DFT results

## vacancy-ordered double perovskite Rb2SeBr6 in #225
HSE06@PBE results
calculated smallest direct gap: 2.867 eV

## Sn3Zn2CdS3Se3 in #157
DFT-PBE results
remark: doubtful
hole effective mass (harmonic mean over directions): 0.411 mₑ

## Ti4GaAl3 in Pmmm, +0.5% biaxial strain in the (010) plane
DFT (LDA) results
remark: doubtful: it includes the strain energy of another functional's geometry
total energy per atom referenced to zero strain: 5.451 meV/atom

## Hf2TiVO8 in Cm
SevenNet-0 (machine-learned potential) results
remark: without LO-TO splitting
ω_max(Γ): 782 cm⁻¹

## γ-TiAl, at a pressure of 6 GPa
EAM (force field) results
volume per atom: 16 A^3/atom

## LuNbSe4, isolated sheet, uniaxial strain of +0.75% in the sheet plane, transverse to the shortest primitive vector
DFT-PBE results
calculated electronic band gap: 0.0 eV

## WSi3O8 in #25
DFT-r2SCAN results
calculated electronic band gap: 0.0 eV

## ordered MoS1.75Se0.25 in #156, under biaxial strain of -4.5% in the (0001) plane, other dimensions fixed
PBE+D3(BJ) results
total energy per atom referenced to zero strain: 69.43 meV/atom
mean biaxial stress (tension positive): -15.17 GPa

## Zr2GaBi in #38
DFT-r2SCAN results
density of states N(E) averaged over approximately EF ± 0.2 eV: 0.333 states/eV per atom
avg. Fermi velocity vF: 3.840 10⁵ m/s

## In2Ga2P3As in #160, -1.5% isotropic strain within the (0001) plane
GFN1-xTB (tight binding) results
volume per atom: 24 A^3/atom

## Au2Cu2In3Sn in Pmm2
DFT-PBE results
formation energy from the elements: -0.1 eV per atom

## ZrTi2N3 in #10, ε_[010] = +1.2%, uniaxial
PET-OMAD-S (machine-learned potential) results
volume per atom: 10 A^3/atom

## ordered Ge0.75Si0.25 in #187, ε_[0001] = +3%, uniaxial
DFT (LDA) results
total energy per atom referenced to zero strain: 9.254 meV/atom
uniaxial tensile stress (negative in compression): 4.447 GPa

## MgCdIn4Se8 in #216
PBEsol+D3(BJ) results
electron effective mass: 0.05 mₑ

## La2O3 in #62
DFT-PBE results
calculated smallest direct gap: 2.792 eV
experiment: La2O3 (C-form, Ia-3): optical gap = 5.6 eV (film, onset of strong absorption, UV absorption edge)

## A15 Mo3Si in Pm-3n, -2% biaxial strain in the (110) plane
CHGNet 0.3.0 (machine-learned potential) results
total energy per atom referenced to zero strain: 10.76 meV/atom
mean biaxial stress (tension positive): -5.890 GPa

## WC-type NbN
DFT-PBEsol results
density of states N(E) averaged over approximately EF ± 0.2 eV: 0.119 states/eV per atom

## tetragonal BaFe2As2 in #139, -0.5% isotropic strain within the (001) plane
DFT-PBE results
remark: doubtful
volume per atom: 20 A^3/atom
experiment: unstrained BaFe2As2 (I4/mmm): volume = 20.43 Å³/atom (293 K, diffraction)

## MgZnO2 in P-3m1, -2.4% uniaxial strain along [11-20]
DFT-r2SCAN results
hole effective mass (harmonic mean over directions): 1.253 mₑ
total energy per atom referenced to zero strain: 4.837 meV/atom
uniaxial tensile stress (negative in compression): -6.917 GPa

## Fe5CoPtMn in #123
DFT-PBEsol results
remark: doubtful
density ρ: 10.68 g/cm³
avg. NN distance rNN: 2.474 Å
lattice parameter a: 3.557 Å
lattice parameter c: 7.232 Å
average Mn-site bond length (12 nearest neighbors): 2.479 Å

## La2ScAlO6 in #148, -0.8% isotropic strain within the (0001) plane
BLYP results
remark: doubtful
hole effective mass (harmonic mean over directions): 1.696 mₑ

## BAlAs2 in #164
DFT-PBEsol results
volume per atom: 15 A^3/atom

## Ba2CaWS6 in #87
DFT-PBEsol results
remark: doubtful: the gap is so narrow that the bands may be inverted
hole effective mass (harmonic mean over directions): 0.366 mₑ

## LaSbTe4 in #187
PBE+D3(BJ) results
density ρ: 6.343 g/cm³
avg. NN distance rNN: 3.126 Å
lattice parameter a: 4.372 Å
lattice parameter c: 12.19 Å
average La-site bond length (6 nearest neighbors): 3.162 Å